NbWS4, 2D form / PBEsol / lattice parameter along the a axis: 3.232 Å / cell parameter along the b axis: 5.608 Å / average nearest-neighbor distance ⟨dNN⟩: 2.411 Å / vertical distance between the top and bottom atoms: 3.132 Å / average nearest-neighbor distance around Nb (CN = 6): 2.446 Å
WSiC2 (space group #186), substitutional Bi on the Si site (BiSi), dopant: Bi, 12.5% / LDA / density of states within about 0.4 eV of the Fermi energy: 0.354 states/eV per atom
BN (space group P-6m2), sheet, 4 layers / LDA / cleavage energy Ecl: 0.19 J/m^2
Ti2Pt2GeSi (space group #160), neutral vacant Si site (VSi), periodic cell with 24 atoms / TPSS / computed energy separation between the highest filled and lowest empty states: 0.000 eV
YInSc2N4 (space group #25) / PBE / directional harmonic mean hole mass ⟨1/mh*⟩⁻¹: 0.469 m_0 / YScN2–InScN2 mixing energy (Pmmn endmembers as reference): 3.563 meV atom⁻¹
W3MoS4Te4 (space group #6), substitutional Br on the S site (BrS) (site 2 of 4), 1 in every 8 substituted / LDA (remark: doubtful: it includes the strain energy of another functional's geometry) / substitutional energy: 0.74 eV
ordered Mg0.625Zn0.375O (space group #160) / PBEsol / lattice parameter along the a axis: 2.997 Å / lattice constant c: 58.55 Å
AgCuClBr (space group #156) / LDA (remark: doubtful: the gap is so narrow that the bands may be inverted) / directional harmonic mean hole mass ⟨1/mh*⟩⁻¹: 0.428 m_0
WTiO4(1 0 0) slab (space group #119), 7.7 Å slab / PBEsol (remark: doubtful: it includes the strain energy of another functional's geometry) / surface energy per unit area: 1.01 J/m^2
YNbO4 (yttrium orthoniobate) (space group #13) / HSEsol / computed largest energy gap near the Fermi level: 4.898 eV / computed energy separation between the highest filled and lowest empty states: 4.898 eV [experiment: YNbO4 (C2/c): optical gap 4.4 eV (at an unstated temperature, from Tauc plots of transmittance, on a single crystal)]
K4Ta2Sb2O11N (space group #6), distant pair / LDA (remark: doubtful: it includes the strain energy of another functional's geometry) / E_int of the pair (< 0 for attraction): -0.062 eV
PtPdAlZn (space group #69) / LDA / density of states within about 0.4 eV of the Fermi energy: 0.305 states/eV per atom